Simulation summary

We ran SevenNet-0 (machine-learned potential) on B2NSb (P3m1) (+2% biaxial strain in the (0001) plane) (remark: doubtful: it relaxed to a cell whose proportions differ from the given one's by over 8%) and found that its mean atomic volume is 11.6 A^3/atom.
We ran r²SCAN+D3(BJ) on α-BeCl2 (Ibam) and found that its distance from beryllium to the furthest atom in its first coordination sphere is 2.025 angstrom.
We ran DFT-PBEsol on a sheet of BiVBr6 (+1% uniaxial strain along a shortest lattice vector) and found that its magnetic moment is 0.25 μ_B/atom.
We ran MACE-MPA-0 (machine-learned potential) on Sc3Zn2InO8 (Cm) and found that its min. optical phonon freq. at Γ (imag. as negative) is 82.02 cm⁻¹.
When tetragonal La2NiO6Si (P4/mmm) (at p = 9 GPa) is calculated with HSEsol (remark: not the ground state), the largest on-site spin moment is 1.707 μB.
We ran DFT-PBE on Al4PAs2Sb (Cm) and found that its hole effective mass (harmonic mean over directions) is 0.239 mₑ, its GH is 37.86 GPa, its aggregate Young's modulus Y (VRH) is 94.99 GPa, its Poisson's ratio (Hill) is 0.255 and its hardness (Vickers, empirical estimate) is 5.716 GPa.
When orthorhombic ordered PtGe0.5Si0.5 (Pmc21) (biaxially strained by +3% in the (001) plane) is calculated with MACE-MPA-0 (machine-learned potential), the elastic strain energy is 17.92 meV/atom and the mean in-plane stress σ∥ (positive = tensile) is 5.653 GPa.
When orthorhombic Al3BiLa2O9 (Cmmm) is calculated with PBE0@PBE (remark: doubtful: the step to a band edge, which was taken from another method's bands, may not hold here), the calculated band gap is 5.41 eV.
We ran PBE+D3 on a nanosheet of SSb2Te2 (biaxially strained in plane by +1.5%) and found that its elastic strain energy is 3.592 meV/atom and its mean in-plane 2D stress (positive = tensile) is 1.232 N/m.
We ran DFT-PBEsol on rhombohedral ordered Sn0.3Si0.7 (R3m) and found that its E_form is 0.13 eV/atom.
When orthorhombic O4VW (Cmmm) is calculated with DFT-r2SCAN, the magnetic moment is 0.36 μ_B/atom.
When cubic tricobalt tetroxide (biaxially strained by -3% in the (001) plane) is calculated with DFT-PBE (remark: doubtful), the elastic strain energy is 16.45 meV/atom.
We ran DFT-r2SCAN on monoclinic CN2NbTa2 (Cm) (Cm configuration, 67% heteroatomic pairs) (remark: doubtful: it includes the strain energy of another functional's geometry) and found that its total-energy difference E − E(ordered Pm) is 5.013 meV/atom.
We ran WC on SnZnS2 (P4/mmm) (remark: doubtful) and found that its mean magnitude of the group velocity on the Fermi surface is 7.810 10⁵ m/s.
When FeCo2Ni4Ag (Pmm2) is calculated with vdW-DF2 (remark: doubtful: it includes the strain energy of another functional's geometry), the E_form is 0.24 eV/atom.
We ran DFT-PBE on orthorhombic La2O7ScTa (Cmmm) (keeping the La2LuTaO7 lattice) (remark: doubtful) and found that its CBM effective mass is 2.01 mₑ.
When trigonal cuprous aluminate (P3m1) is calculated with SevenNet-0 (machine-learned potential), the bulk modulus B0 is 118 GPa. In experiments on CuAlO2 (R-3m), the bulk modulus is 200 GPa (high-pressure X-ray diffraction).
We ran DFT-r2SCAN on EuGe2-type CaSi2 (P-3m1) and found that its electronic density of states near the Fermi level (within about 0.2 eV) is 0.152 states/eV per atom and its mean magnitude of the group velocity on the Fermi surface is 6.493 10⁵ m/s.
When t-hafnia (biaxially strained by +1.5% in the (001) plane) is calculated with DFT-PBE, the min. optical phonon freq. at Γ (imag. as negative) is -66.04 cm⁻¹.
We ran DFT-PBEsol on a nanosheet of HfS8Sn2Ta (biaxially strained in plane by +0.75%) and found that its average nearest-neighbor distance is 2.506 angstrom, its vertical height h between the lowest and highest atoms is 2.999 angstrom, its shortest bond length from Hf to its first coordination sphere is 2.531 angstrom and its distance from hafnium to the furthest atom in its first coordination sphere is 2.572 angstrom.
When orthorhombic AsNbPTa (Imm2) (-0.8% [010] uniaxial strain) is calculated with DFT-r2SCAN, the a-axis lattice constant is 3.373 angstrom, the b lattice parameter is 3.387 angstrom, the cell parameter along the c axis is 11.62 angstrom, the theoretical density is 9.499 g cm⁻³, the average nearest-neighbor distance is 2.556 angstrom and the shortest bond length from Ta to its first coordination sphere is 2.557 angstrom.
We ran SevenNet-0 (machine-learned potential) on In2AsSb (P3m1) and found that its min. optical phonon freq. at Γ (imag. as negative) is 41.42 cm⁻¹.
When trigonal hafnium ditelluride (P-3m1) is calculated with PBE+D3(BJ), the theoretical density is 8.408 g cm⁻³, the average nearest-neighbor distance is 2.870 angstrom, the a-axis lattice constant is 3.883 angstrom, the cell parameter along the c axis is 6.561 angstrom and the average Hf-site bond length (6 nearest neighbors) is 2.870 angstrom. In experiments on HfTe2 (P-3m1), a = 3.951, c = 6.658 Å.
We ran PBE+D3(BJ) on ZnSnO2 (P4mm) and found that its ε(0) is 13.0.